First-principles data

At the LDA level, LaRu2Si2N (I4/mmm) shows a volume of 15.5 Å^3/atom. At the SevenNet-0+D3(BJ) (machine-learned potential) level, SrCuO6I (P312) (-0.75% uniaxial strain along [1-100]) shows a volume of 13.8 Å^3/atom. At the r²SCAN level, scheelite calcium tungsten oxide ((001) plane strained biaxially by +1.5%) shows a volume of 13.2 Å^3/atom. In the lab, unstrained CaWO4 (I41/a) shows a volume of 13.03 Å³/atom (diffraction). At the PBEsol level, Mg2Nb2S7 (C2/m) (remark: doubtful) shows a mean high-frequency relative permittivity of 11.08 and a long-wavelength index of refraction (isotropic average) of 3.329. At the vdW-DF2 level, Au2CdSiS4 (Pmn21) shows a formation energy from the elements of -0.44 eV atom⁻¹. According to HSE06, MgYCuAs2 (Cm) has a calculated band gap of 0.86 eV. According to GFN1-xTB (tight binding), GeSiC2 (R3m) has a volume of 12.2 Å^3/atom. According to HSEsol, BeZnTe2 (Pmc21) has an electron effective mass of 0.30 mₑ. According to WC, KSrHgBi (F-43m) has an electron effective mass of 0.20 mₑ. According to rev-vdW-DF2, Ba2MgS2Br2 (I4/mmm) has a volume of 29.9 Å^3/atom. At the PET-OMAD-S (machine-learned potential) level, Cs4SSe (R-3m) shows a bulk modulus B of 14 GPa. According to PBEsol, AlSc3Ru2 (P4/mmm) has a bulk modulus B of 120 GPa. According to HISS, Cr3Si-type V3Ge has a calculated band gap of 0.00 eV. Measurements on it find a band gap of 0 eV (a metal, no gap). According to MACE-MPA-0 (machine-learned potential), SrRhGa (P4/nmm) has a lowest zone-center optical phonon frequency (negative if imaginary) of 85.26 cm^-1. At the HSE06 level, Ru10SiGe (C2/m) shows a formation energy from the elements of 0.01 eV atom⁻¹. According to HSE06+D3, elemental nitrogen (N) (P-1) (under 2 GPa pressure) has a lowest zone-center optical phonon frequency (negative if imaginary) of 86.91 cm^-1. According to DD-r2SCANH, InAlMo2O8 (P-3m1) ((0001) plane strained biaxially by +0.5%) has a calculated band gap of 5.18 eV. According to HISS, Cs2HgI (Cmcm) (remark: doubtful) has a DOS near EF (about ±0.2 eV) of 0.427 states/eV per atom. According to PET-MAD-S 1.6 (machine-learned potential), HfAu4Zn (Cmmm) has a bulk modulus B of 128 GPa. At the LDA level, Pt2Rh3Au4 (Fmm2) (remark: doubtful: it includes the strain energy of another functional's geometry) shows a formation energy from the elements of 0.17 eV atom⁻¹. According to MACE-MPA-0 (machine-learned potential), Sr2Si3Al (P-6m2) has a lowest zone-center optical phonon frequency (negative if imaginary) of 32.41 cm^-1. At the rSCAN level, Ba2Sb (Fm-3m) (lattice parameters set to Ba2As values) shows a calculated band gap of 0.00 eV. At the LDA level, RhAgCu2 (Pmm2) shows a DOS near EF (about ±0.2 eV) of 0.757 states/eV per atom and an average band velocity magnitude at EF of 3.486 10⁵ m/s. According to HSE06, Pd6InSn (Fm-3m) has a DOS near EF (about ±0.2 eV) of 0.365 states/eV per atom.